Formula & Symmetry & System & Method & Remark & Result & lab value \\
\hline
tetragonal ordered Cs0.5Rb0.5Cl & P4/mmm, #123 & - & DFT-PBE & - & lowest zone-center optical phonon frequency (negative if imaginary) 33.77 cm^-1; direction-averaged optical dielectric constant 2.672 & - \\
tetragonal SiS2 & - & - & revPBE+D3(BJ) & doubtful: it relaxed to a cell whose proportions differ from the given one's by over 8% & theoretical E_g 2.65 eV & - \\
L10 NiFe & P4/mmm & +1.5% uniaxial strain along [001], other dimensions held & DFT-PBE & without LO-TO splitting & top zone-centre optical mode 273 cm^-1 & - \\
orthorhombic Se1 V1 & Cmcm, #63 & - & DFT-PBEsol & - & volume per atom 16.7 Å³ per atom & Se1 V1 (P63/mmc): volume = 16.59 Å³/atom (diffraction) \\
Ta6CN2 & P312 & -0.8% biaxial strain in the (10-10) plane & DFT-r2SCAN & - & cell parameter along the c axis 4.883 Å; ρ_calc 15.58 g/cc; average nearest-neighbor distance 2.149 Å; minimum distance from C to its nearest neighbors 2.153 Å; distance from carbon to the furthest atom in its first coordination sphere 2.169 Å; out-of-plane strain normal to (10-10) 0.592 % & - \\
orthorhombic Cr1 Nb1 S4 & Cmmm, #65 & -1% axial strain in the [001] direction & DFT-PBEsol & - & mean density of states in a window of roughly ±0.2 eV centred on E_F 0.522 states/eV per atom; spin polarization around the Fermi energy 20.86 %; highest spin moment of any atom 2.068 μB; energy relative to the unstrained structure 0.801 meV atom⁻¹; σ (uniaxial, tension positive) -1.185 GPa & - \\
cubic HfO2 & Fm-3m & - & DFT-PBEsol & - & theoretical minimum vertical band gap 3.705 eV & HfO2 (monoclinic, P21/c): smallest direct gap = 5.61 eV (powder, 300 K, diffuse reflectance) \\
trigonal ordered Cd0.5Zn0.5S0.75Se0.25 & P3m1, #156 & -1.5% (0001) biaxial strain & DFT-PBEsol & - & cell parameter a 3.935 Å; cell parameter along the c axis 13.33 Å; ρ_calc 4.931 g/cc; average nearest-neighbor distance 2.406 Å; minimum distance from Zn to its nearest neighbors 2.301 Å; distance from zinc to the furthest atom in its first coordination sphere 2.441 Å & - \\
trigonal Al1 Ga1 N1 P1 & P3m1, #156 & - & DFT (LDA) & - & volume per atom 15.1 Å³ per atom & - \\
Mn2Fe2PtNi3 & Amm2 & +1% uniaxial strain along [100] & DFT-PBEsol & - & volume per atom 11.9 Å³ per atom & - \\
Ga2Al2P3As & Cm & - & SevenNet-0 (machine-learned potential) & - & formation energy from the elements -0.51 eV per atom & - \\
As1 Ga1 P2 & - & two-dimensional (2D) nanosheet, uniaxially strained by +1.5% along a shortest lattice vector & WC & doubtful & CBM depth below vacuum 5.36 eV & - \\
tetragonal ordered Hf0.5Zr0.25Ti0.25S2 & P-42m, #111 & at p = 7.5 GPa & DFT-HSE06 & - & theoretical minimum vertical band gap 1.429 eV & - \\
wurtzite GaP & P63mc, #186 & -0.8% (10-10) biaxial strain & PBE0@PBE & - & theoretical minimum vertical band gap 2.634 eV & GaP (P63mc): band gap = 2.19 eV (nanostructure, film, 10 K, photoluminescence excitation) \\
Ca4ZnO5 & I4/mmm & +1.6% uniaxial strain along [001] & PET-OMat-S (machine-learned potential) & - & energy relative to the unstrained structure 1.678 meV atom⁻¹; σ (uniaxial, tension positive) 2.443 GPa & - \\
As3 Ga3 H2 & - & two-dimensional (2D) nanosheet & DFT-PBE & doubtful & ionization potential 3.69 eV & - \\
tetragonal Li1 Sc1 & P4/nmm, #129 & ordering with P4/nmm symmetry, 50% of pairs unlike & DFT-PBEsol & - & volume per atom 20.8 Å³ per atom & - \\
AlB2-type MgB2 & P6/mmm, #191 & - & DFT (LDA) & - & volume per atom 9.2 Å³ per atom & volume = 9.68 Å³/atom (diffraction) \\
hexagonal Al2 Ga1 N3 & P63mc, #186 & [1-100], [0001] shear strain component = +3.6% & DFT-PBE & - & electron band mass 0.25 m₀ & - \\
tetragonal Al2 O6 Pb1 Ti1 & P4/mmm, #123 & at p = 2.5 GPa & DFT-PBE & doubtful & harmonic average of the effective mass of holes over crystal directions 2.259 m₀ & - \\
rhombohedral Al1 Ga1 O3 & R3c, #161 & [0001] axis strained by -3%, remaining dimensions unchanged & SevenNet-l3i5 (machine-learned potential) & - & lowest zone-center optical phonon frequency (negative if imaginary) 181.2 cm^-1 & - \\
orthorhombic C5 Hf2 Nb1 Ti2 & Imm2, #44 & +2% (001) biaxial strain & PET-OMat-S (machine-learned potential) & - & volume per atom 11.7 Å³ per atom & - \\
Ge1 O1 & - & two-dimensional (2D) nanosheet & DFT-PBE & - & theoretical minimum vertical band gap 2.962 eV & - \\
FePt4Ni3 & P4mm & - & EAM (force field) & - & G_H 58.47 GPa; isotropic Young's modulus in the Voigt–Reuss–Hill (VRH) scheme 160.8 GPa; second-order elastic constant C11 283.5 GPa; second-order elastic constant C12 185.2 GPa; second-order elastic constant C13 195.6 GPa; second-order elastic constant C33 226.4 GPa & - \\